compound  space group  system  functional  remark  result  measured
AlMo2  No. 140  -  PBEsol  -  average volume per atom 15.1 Å^3/atom  -
Li2NaP  No. 160  -  PET-OMat-S (machine-learned potential)  -  average volume per atom 19.6 Å^3/atom  -
Au2AgKSe2  No. 12  -  PBEsol  -  average volume per atom 27.3 Å^3/atom  -
ordered ZnS0.75Se0.125Te0.125  No. 160  -  PBEsol  -  formation energy -0.72 eV per atom  -
half-Heusler MgLiAs  -  -  PET-OMAD-S (machine-learned potential)  -  isotropic average of the lattice thermal conductivity tensor at 300 K 8.421 W/(m K); mean phonon thermal conductivity κ_ph at 300 K, excluding phonon-isotope scattering 8.541 W/(m K)  -
Mo2BP  No. 194  -  AM05  -  near-Fermi-level density of states (DOS, window half-width ≈ 0.2 eV) 0.590 states/eV per atom  -
Ga4InN4Sb  No. 8  -  SCAN+rVV10  -  near-Fermi-level density of states (DOS, window half-width ≈ 0.4 eV) 0.116 states/eV per atom  -
AlRuBiLaO6  No. 146  at 3 GPa  PBEsol  without LO-TO splitting  highest-frequency Γ mode without LO–TO splitting 723 1/cm  -
rhombohedral lanthanum orthoferrite  -  +1.2% biaxial strain in the (0001) plane  AM05  -  near-Fermi-level density of states (DOS, window half-width ≈ 0.2 eV) 0.579 states/eV per atom; DOS spin polarization near E_F -50.15 %; largest single-site spin moment (m_max) 3.275 μ_B  unstrained LaFeO3 (Pnma): ordered moment = 4 μB (for Fe, 290 K, neutron powder diffraction)
Li2AuH5  I4mm  -  PBEsol  -  calculated electronic band gap 0.00 eV  -
LiRuBr6  R-3  -  HSE06  not the ground state  bulk modulus K 13 GPa  -
InAgPdPt  No. 47  -  HSE06  -  lowest zone-center optical phonon frequency (negative if imaginary) 94.34 1/cm  -
Al5In2As6Sb  No. 160  -0.75% biaxial strain in the (0001) plane  r2SCAN  -  average volume per atom 24.9 Å^3/atom  -
ordered In0.5Ga0.5BN2  No. 121  -0.8% biaxial strain in the (110) plane  vdW-DF2  -  ΔE vs. the undeformed cell 1.941 meV per atom; average of the two in-plane principal stresses (tension taken as positive) -3.765 GPa  -
ZrSnO4  I-4m2  +1.6% biaxial strain in the (001) plane  rigid-ion Morse (force field)  -  average volume per atom 14.0 Å^3/atom  -
ordered Hg0.75Zn0.25Se0.25S0.25Te0.5  No. 38  -  PBEsol  -  average volume per atom 29.0 Å^3/atom  -